First-principles data

Sc3Ru4Sn [Im-3m] / GGA-PBEsol / density ρ 8.62 g cm⁻³ / decomposition energy (negative if stable) -30 meV atom⁻¹ / electronic DOS g(EF) 0.69 per eV per atom
Sc3B5C (21-31) surface [No. 189] / r²SCAN / surface formation energy 2.61 J m⁻²
LuGdO3 [No. 148] / r²SCAN / modulus of elasticity in shear 65 GPa / E-modulus 171 GPa
ReRu2IrSi6 [Pbcn] / r²SCAN / atomic volume 14.0 A^3/atom
BeB2O4 [No. 122], temperature: 300 / r²SCAN / lattice thermal conductivity along the c axis at 300 K (BTE, r2SCAN) 142.54 W/m-K
Al4AgK3O8 (201) surface [No. 4] / r2SCAN+rVV10 / ionization potential 3.67 eV
LiAlP2Se6 [P-31c] / HSE06+D3 / formation energy from the elements -0.61 eV atom⁻¹
magnesium nitride [No. 167] / r²SCAN / bulk modulus K 122 GPa
Cr3FeTb4O12 [No. 10] / r2SCAN+rVV10 / phonon mean free path at 50% cumulative lattice thermal conductivity at 300 K (BTE, r2SCAN) 37.4 nm / r2SCAN BTE 4ph share of heat-carrying phonon scattering at T = 300 K 6.3 %
GaCo4FeMnSi [No. 123] / r²SCAN / atomic volume 11.1 A^3/atom
Na8SrCaC6N12 [No. 221] / r²SCAN / atomic volume 13.9 A^3/atom
TaMn2ZnON3 [No. 8] / HSE / computed E_gap 2.52 eV
Nb8NiPTe8 [No. 32] / r2SCAN+rVV10 / formation energy from the elements -0.63 eV atom⁻¹
TaInO3 [No. 148] / r²SCAN / density ρ 6.48 g cm⁻³ / decomposition energy (negative if stable) 68 meV atom⁻¹ / cohesive energy per atom 6.20 eV atom⁻¹
WSi2N4 [No. 187] / r²SCAN / computed smallest direct gap 2.55 eV
akimotoite (magnesium metasilicate) [No. 148] / HSE / atomic volume 8.7 A^3/atom [lab value: volume 8.75 Å³/atom (diffraction)]